Computed values

When TlScS<sub>2</sub> in P6<sub>3</sub>/mmc is calculated with DFT-LDA, the theoretical band gap is 0.81 eV. Experimentally, it has a band gap of 1.51 eV (optical).
We ran PBE0@PBE on Zr<sub>2</sub>SrBaO<sub>6</sub> in P4/mmm and found that its theoretical band gap is 5.77 eV.
We ran HSE06@PBE on Ge<sub>5</sub>S<sub>2</sub>Se<sub>3</sub> in C2/m (pressure: 1 GPa) (remark: doubtful: the step to a band edge, which was taken from another method's bands, may not hold here) and found that its theoretical band gap is 0.00 eV.
We ran DFT (PBEsol) on Nb<sub>7</sub>MoN<sub>8</sub> in P2/m and found that its theoretical band gap is 0.00 eV.